* fluorite-type PtSn2 (#225), -1.5% (111) biaxial strain: HSE06 hybrid DFT calculated band-gap energy 0.0 eV
* CI3F (#62), at 6 GPa: HSE06+D3(BJ) calculated band-gap energy 2.5 eV
* beta-tin selenide, -3% (001) biaxial strain: r2SCAN meta-GGA calculated band-gap energy 0.2 eV [lab value: unstrained SnSe (Pnma): band gap 0.9 eV (approximate)]
* ThCr2Si2-type BaPd2As2 (I4/mmm), at 3 GPa: HSE06 hybrid DFT calculated band-gap energy 0.0 eV [lab value: BaPd2As2 (I4/mmm) at ambient pressure: band gap 0 eV (a metal, no gap)]
* CoPtRu2Al4 (#99): HSE03 calculated band-gap energy 0.0 eV
* Sr2HfZrP4 (#65), P2/m chemical order, 62% hetero-pairs: GAM calculated band-gap energy 0.0 eV
* K4TlInCl6 (#12), +1% (010) biaxial strain: HSE06 hybrid DFT calculated band-gap energy 4.3 eV
* Ag4Au5Zn (P2/m), +1% uniaxial strain along [100], other dimensions held: WC calculated band-gap energy 0.0 eV
* W2MoS2Se2Te2 (#156): PBEsol+DMFT calculated band-gap energy 0.0 eV
* Pb3ZnSSe3 (#38), at 0.5 GPa: DFT (PBEsol) calculated band-gap energy 0.2 eV
* C13H10N4Te5 (#5): rev-vdW-DF2 calculated band-gap energy 1.2 eV
* zinc-blende beryllium telluride, +2.25% [110]/[001] shear strain: DFT-LDA calculated band-gap energy 1.7 eV [lab value: unstrained BeTe (F-43m): band gap 2.8 eV (indirect)]
* LaNiAl (C2/m), +3.38% shear strain between [010] and [100]: HSE06 hybrid DFT calculated band-gap energy 0.0 eV [lab value: unstrained LaNiAl (phase not stated): band gap 0 eV (a metal, no gap)]
* LiSr2AuO4 (#123), -1% (001) biaxial strain: HSE06 hybrid DFT calculated band-gap energy 3.0 eV
* LaAgGe2Al (#119): WC calculated band-gap energy 0.0 eV
* CsSrCaO6Br (R3): HSE06 hybrid DFT calculated band-gap energy 3.4 eV
* MgPb3Se4 (#215): evGW0@r²SCAN calculated band-gap energy 1.5 eV
* SnHg3S4 (#215), (001) plane strained biaxially by +2%, remaining dimensions unchanged: HSE06 hybrid DFT calculated band-gap energy 1.0 eV
* Nb2O5 (niobium pentoxide) (#2), at 12 GPa: QSGW calculated band-gap energy 4.3 eV [lab value: Nb2O5 (phase not stated): band gap 3.4 eV (n-type)]
* VW3Se8 (#25), -0.5% (010) biaxial strain: r²SCAN+D3(BJ) calculated band-gap energy 0.0 eV
* PAt3 (#148): DD-PBE0 calculated band-gap energy 1.7 eV
* Ca3YNP2 (#71), uniaxial strain ∥ [001]: +0.75%: HSE06 hybrid DFT calculated band-gap energy 1.4 eV
* Zr8In4Al3Ga (I4/mmm): vdW-DF3-opt2 calculated band-gap energy 0.0 eV
* Al2SSe2 (Cc): DFT (PBEsol) calculated band-gap energy 2.5 eV
* NbTe4 (niobium tetratelluride) (#124), under uniaxial strain of +2.25% in the [001] direction, other dimensions fixed: HSE06 hybrid DFT calculated band-gap energy 0.0 eV [lab value: unstrained NbTe4 (P4/mcc): band gap 0 eV (metallic, no gap)]
* Hf2ZrSnS8 (#1): HSE06+D3(BJ) calculated band-gap energy 1.5 eV
* Ag4TeO4S (#198), at 5 GPa: HSE06 hybrid DFT calculated band-gap energy 2.1 eV
* AgFeBr2I2 (#5): HISS calculated band-gap energy 2.7 eV
* Ca3HfTiO7 (#107), at 16 GPa: evGW0@r²SCAN calculated band-gap energy 4.4 eV
* Ag8Al3Ga3 (#6), Pm chemical order, 42% hetero-pairs: DFT (PBEsol) calculated band-gap energy 0.0 eV
* La3Sn4Ge2 (#12), cell parameters taken from La3Al4Ge2: HSEsol calculated band-gap energy 0.0 eV
* ZnTe (zinc telluride) (#181), at 8 GPa: DFT-LDA calculated band-gap energy 0.7 eV [lab value: ZnTe (F-43m) at ambient pressure: band gap 2.39 eV (2 K)]